- ordered Ga0.5Al0.5As in Pmc21, #26: PET-OMAD-S (machine-learned potential) atomic volume 22.8 A^3/atom
- Fe2P-type Pt2Ge in P-62m, #189: PBE atomic volume 15.8 A^3/atom
- 1T-SnSe2: r2SCAN+D3(BJ) atomic volume 26.3 A^3/atom [experiment: volume 25.74 Å³/atom (diffraction)]
- BiSbSeTe2 in C2/m, #12: PET-OMAD-S+D3(BJ) (machine-learned potential) atomic volume 28.9 A^3/atom
- SnPbCs2I6 in P4/mmm, #123: PET-OMat-S (machine-learned potential) atomic volume 51.1 A^3/atom
- ordered Mg0.5Cd0.5ZnSiO4 in C2, #5: MACE-MPA-0+D3(BJ) (machine-learned potential) (remark: doubtful: it relaxed to a cell whose proportions differ from the given one's by over 8%) atomic volume 11.8 A^3/atom
- In2AlSc3N6 in C2/m, #12: LDA atomic volume 11.0 A^3/atom
- ordered Mg0.25Zn0.75O in Amm2, #38: PBE atomic volume 12.9 A^3/atom
- Zn3GeO4 in R3m, #160: PBE atomic volume 12.8 A^3/atom
- Zn2AuMn in P4/mmm, #123: PBEsol atomic volume 14.1 A^3/atom
- ordered WSi1.5Ge0.5 in Amm2, #38: SevenNet-0 (machine-learned potential) atomic volume 14.1 A^3/atom
- Ni2MnGe2 in Cmcm, #63: PET-MAD-S 1.6 (machine-learned potential) (remark: doubtful: a label or description may not fit the structure that was computed) atomic volume 13.5 A^3/atom
- chalcopyrite SnMgP2: PBE atomic volume 25.5 A^3/atom
- ordered Hf0.5Ti0.5NCl in P21/m, #11: PET-MAD-S 1.6+D3(BJ) (machine-learned potential) atomic volume 18.0 A^3/atom
- LaY5Ta2O14 in C2/m: r²SCAN atomic volume 13.4 A^3/atom
- Ti4CuLiS8 in F-43m, #216: PBEsol atomic volume 17.6 A^3/atom
- VTaO4 in Cmmm: PBE atomic volume 11.3 A^3/atom
- Fe3AlLa4O12 in Im-3m, #229: PBE atomic volume 11.5 A^3/atom
- Pb3SnTe4 in P4/mmm: MACE-MPA-0 (machine-learned potential) atomic volume 34.8 A^3/atom
- ordered PbS0.4Se0.4Te0.2 in I4mm, #107: PET-OMAD-S (machine-learned potential) atomic volume 28.6 A^3/atom
- VNb2Ta3N6 in P3, #143: LDA atomic volume 10.8 A^3/atom
- ordered CuI0.5Cl0.5 in P-4m2, #115: LDA atomic volume 21.2 A^3/atom
- MnFe2 in I4/mmm, #139: PBEsol (remark: doubtful) atomic volume 10.4 A^3/atom
- hexagonal Laves phase Al2Zr: r²SCAN atomic volume 17.6 A^3/atom